Calculations on Ta4Mo5 [P-3m1, no. 164] with PBEsol+DMFT yield a largest paramagnetic-state d-shell local moment at long times of 0.055 μB, a largest equal-time local magnetic moment of any d shell of 1.745 μB and a mass enhancement m*/m of 1.054.

With DFT-PBEsol, we obtain for SrGeF [R-3m, no. 166] (remark: without LO-TO splitting) a maximum zone-center phonon frequency (no LO-TO splitting) of 272 cm-1.

With DFT-PBEsol, we obtain for CaMgPt2Al [I-4m2] (remark: without LO-TO splitting) a maximum zone-center phonon frequency (no LO-TO splitting) of 341 cm-1.

Calculations on Fe2CoGe [F-43m, no. 216] with BEEF-vdW yield a lowest zone-center optical phonon frequency (negative if imaginary) of 208.3 cm-1.

In the lab, unstrained C (Fd-3m) shows a volume of 5.67 Å³/atom (323 K, diffraction). With DFT (r2SCAN), we obtain for C [Fd-3m, no. 227] (-1.2% uniaxial strain along [111]) a mean atomic volume of 6 A^3/atom.

Calculations on Ge3Sn6C [R3m, no. 160] with DFT (r2SCAN) yield a formation energy from the elements of 0.4 eV atom⁻¹.

With DFT (r2SCAN), we obtain for MgNbPt2 [P4/mmm, no. 123] a formation energy from the elements of -0.8 eV atom⁻¹.

With hybrid DFT (HSE06), we obtain for Ruddlesden-Popper Sr2TiO4 [I4/mmm, no. 139] (+3% shear strain between [100] and [001]) a theoretical min. direct gap of 3.648 eV.

Calculations on CsLuInF7 [Amm2] with DFT (r2SCAN) yield a theoretical min. direct gap of 5.155 eV.

Calculations on CaLaAsTe [R3m, no. 160] with DFT (LDA) yield an electron effective mass m* of 0.32 m0.

Calculations on L21 MnFe2Ge with DFT-PBEsol yield a DOS near EF (about ±0.2 eV) of 1.010 states/eV per atom, a mean Fermi velocity ⟨vF⟩ of 1.406 10⁵ m/s, a spin polarization near the Fermi level of 94.65 % and a highest spin magnetic moment among all atomic sites of 2.519 μB.

With PET-MAD-S 1.6 (machine-learned potential), we obtain for Al5As3Sb2 [Imm2] a mean atomic volume of 25 A^3/atom.